DFT results

Task: estimate the PBE+D3(BJ) result for Br3 Cl1 Cu1 Mg1 (Cm).
Answer: lattice constant a 13.56 Å, lattice constant b 3.609 Å, lattice constant c 6.607 Å, density 4.160 g/cm³, mean distance to the nearest neighbour 2.495 Å and β of the conventional cell 116.3 °

Task: estimate the DFT (r2SCAN) result for the C4 Hf1 Nb2 V1(11-20) surface (R3m) (4.7 Å film).
Answer: work function 3.86 eV

Q: What does PET-MAD-S 1.6 (machine-learned potential) give for the I1 P1 Zn2(11-20) surface (R3m) (4.0 Å film)?
A: The surface energy is 0.29 J/m2.

Q: What does DFT (r2SCAN) give for ordered Cs0.5K0.5Cl (Cmcm)?
A: The mean electron effective mass is 0.46 m_e.

Task: estimate the MACE-MPA-0 (machine-learned potential) result for the Al3 As3 B2 P2(11-20) surface (R3m) (7.5 Å film).
Answer: surface energy 0.47 J/m2

Task: estimate the PET-OMat-S (machine-learned potential) result for Co1 Pb1 Th1 (P-62m).
Answer: formation energy -0.26 eV/atom

Q: What does AM05 give for the (11-20) surface of Al2AsBi (P3m1) (10.7 Å film)?
A: The ionization energy is 4.37 eV.

Q: What does GFN1-xTB (tight binding) give for carbon-site boron (B(C)) (site 1 of 2) in C1 Ge1 Si2 (P3m1) (1 in 8)?
A: The density of states within about 0.4 eV of the Fermi level is 0.083 states/eV per atom.

Task: estimate the rev-vdW-DF2 result for a nanosheet of ordered SnS0.5Se0.5 (Pmc2_1) (2 layers) (remark: doubtful).
Answer: ionization energy 4.64 eV

Task: estimate the DFT-PBE result for the Al1 Bi1 Ga1 Sb1(11-20) surface (R3m) (4.5 Å film).
Answer: mean distance to the nearest neighbour 2.681 Å, distance between the film's outermost nuclei 3.022 Å and shortest distance between two atoms 2.648 Å

Task: estimate the HSEsol result for ordered AlP0.5As0.5 (R3m).
Answer: calculated widest gap near the Fermi level 1.966 eV and calculated gap between filled and empty levels 1.966 eV

Q: What does DFT-PBEsol give for HgCdTe2 (P-4m2)?
A: The lattice constant a is 4.602 Å, the lattice constant c is 6.503 Å, the density is 6.851 g/cm³, the mean distance to the nearest neighbour is 2.815 Å and the mean distance from Cd to its 4 nearest neighbours is 2.813 Å.

Task: estimate the SCAN result for the (11-20) surface of C2Si (P3m1) (8.8 Å film).
Answer: calculated band gap 0.16 eV

Q: What does MACE-MPA-0 (machine-learned potential) give for Co1 Sc1 Si1 (Pnma)?
A: The formation energy is -0.84 eV/atom.

Task: estimate the MACE-MPA-0 (machine-learned potential) result for the zinc-blende tin carbide(110) surface (10.7 Å film, hydrogen-capped).
Answer: surface energy relative to the bulk and H2 molecules -0.633 J/m²

Q: What does DFT (LDA) give for the C2 Si1 Zr1(11-20) surface (R3m) (9.9 Å film)?
A: The electron affinity is 3.19 eV.

Task: estimate the DFT-PBE result for the hcp thallium metal(0001) surface (13.9 Å film).
Answer: calculated band gap 0.00 eV
Experimentally, bulk Tl (P63/mmc) has a band gap of 0 eV (a metal, no gap).

Task: estimate the SevenNet-0 (machine-learned potential) result for ordered Sc0.6In0.2Ga0.2N (Cm) (remark: doubtful: the cell and its end members may not have kept one structure).
Answer: energy of mixing from Sc3In2N5 and Sc3Ga2N5 in the C2/m structure 8.033 meV/atom

Task: estimate the DFT-PBE result for the As1 Be1 K4 P1(11-20) surface (R3m) (14.2 Å film).
Answer: surface energy 0.31 J/m2

Q: What does DFT-PBEsol give for antimony-site tin (Sn(Sb)) in tetragonal dimanganese antimonide (P4/nmm) (1 in 8) (remark: not the ground state; doubtful: two programs disagree under PBEsol)?
A: The substitution energy is 0.29 eV.

Q: What does DFT-PBEsol give for the S2 Se1 Ti3(010) surface (Cm) (6.5 Å film)?
A: The surface energy is 1.72 J/m2.

Task: estimate the DFT (r2SCAN) result for the Ag3 Cs1 S2(100) surface (C2/m) (14.6 Å film) (remark: doubtful: it includes the strain energy of another functional's geometry).
Answer: surface energy 0.46 J/m2

Task: estimate the HSE06@PBE result for Hf1 N2 O2 W1 (Pc).
Answer: calculated smallest direct gap 2.258 eV

Q: What does DFT-PBEsol give for a neutral potassium interstitial (K(i)) in Ba1 Cl1 K3 Se2 (P4/mmm) (28-atom cell) (remark: doubtful)?
A: The net spin moment of the cell is 0.230 μB and the largest spin moment on one atom is 0.004 μB.

Task: estimate the DFT-PBEsol result for the ordered Zr0.5Ti0.5O2(001) surface (P2/c) (12.7 Å film).
Answer: calculated smallest direct gap 2.277 eV
Experimentally, bulk Zr0.5Ti0.5O2 (alloy, Pbcn) has a band gap of 3.65 eV (diffuse reflectance at room temperature).

Task: estimate the DFT-PBEsol result for the niobium phosphide(110) surface (I4_1md) (3.5 Å film).
Answer: work function 4.34 eV

Task: estimate the PBE0@PBE result for the (11-20) surface of Mg2PCl (P-6m2) (9.0 Å film).
Answer: electron affinity 2.57 eV

Q: What does DFT (r2SCAN) give for a (11-20) slab of tungsten carbide (about 9 Å thick)?
A: The density of states within about 0.2 eV of the Fermi level is 0.429 states/eV per atom.

Q: What does DFT-PBEsol give for Al1 Ga1 O3 (R-3)?
A: The bulk modulus is 230 GPa.

Task: estimate the PBE+rVV10L result for a neutral barium vacancy defect (Vac(Ba)) in ordered BaZr0.5Hf0.5O3 (P4/mmm) (30-atom cell).
Answer: calculated widest gap near the Fermi level 3.499 eV and calculated gap between filled and empty levels 0.000 eV

Q: What does DFT-PBE give for the Co1 Fe1(010) surface (P2_1/m) (12.0 Å film)?
A: The density of states within about 0.2 eV of the Fermi level is 0.904 states/eV per atom, the spin polarisation near the Fermi level is -68.15 % and the largest spin moment on one atom is 2.811 μB.

Q: What does DFT (LDA) give for the (001) surface of rock-salt ZrC (Fm-3m) (11.8 Å film) (remark: doubtful: it includes the strain energy of another functional's geometry)?
A: The surface energy is 1.98 J/m2.
Experimentally, ZrC (Fm-3m) has a mean surface energy of 0.9 J/m².